First-principles data

## C40 NbSi$_2$
PBE0 results
lattice constant a: 4.774 Å
lattice constant c: 6.562 Å
measured: a = 4.8, c = 6.59 Å (C40)

## α-Sb$_5$O$_7$I
BLYP results
remark: it relaxed far from the starting structure
lattice constant a: 7.356 Å
lattice constant b: 14.533 Å
lattice constant c: 14.449 Å
cell angle β: 122.25 degrees

## HfAg [P4/nmm, #129]
r²SCAN results
lattice constant a: 3.422 Å
lattice constant c: 6.587 Å

## olivine-type BeAl$_2$O$_4$
revPBE+D3 results
lattice constant a: 9.417 Å
lattice constant b: 5.483 Å
lattice constant c: 4.433 Å
measured: a = 9.402, b = 5.475, c = 4.426 Å (diffraction, on the paper's own axes)

## K2SiO3 [P21/c]
optB88-vdW results
lattice constant a: 6.270 Å
lattice constant b: 12.754 Å
lattice constant c: 15.747 Å
cell angle β: 107.49 degrees

## K3SmAs2S8 [C2/c]
LAK results
lattice constant a: 10.456 Å
lattice constant b: 19.023 Å
lattice constant c: 8.810 Å
cell angle β: 116.29 degrees

## orthorhombic IrSi
optB86b-vdW results
lattice constant a: 5.558 Å
lattice constant b: 3.274 Å
lattice constant c: 6.276 Å
measured: a = 5.558, b = 3.211, c = 6.273 Å (diffraction, on the paper's own axes)

## Zn3As2 [P42/nmc]
r2SCAN-L results
lattice constant a: 8.359 Å
lattice constant c: 11.783 Å
measured: a = 8.316, c = 11.76 Å (Zn3P2 type)

## pyrite-type RhSe2 [Pa-3]
rev-vdW-DF2 results
lattice constant a: 6.057 Å
measured: a = 6.002 Å (pyrite)

## tetragonal AgInS$_2$
vdW-DF3-opt2 results
lattice constant a: 5.877 Å
lattice constant c: 11.349 Å
measured: a = 5.828, c = 11.19 Å (chalcopyrite, L.T., 298 K)

## K3Mo10O30 [C2/m]
vdW-DF2 results
lattice constant a: 18.823 Å
lattice constant b: 7.673 Å
lattice constant c: 10.232 Å
cell angle β: 118.69 degrees

## scheelite-type BaWO4 [I41/a]
r2SCAN+D4 results
lattice constant a: 5.626 Å
lattice constant c: 12.627 Å
measured: a = 5.614, c = 12.715 Å (tetragonal)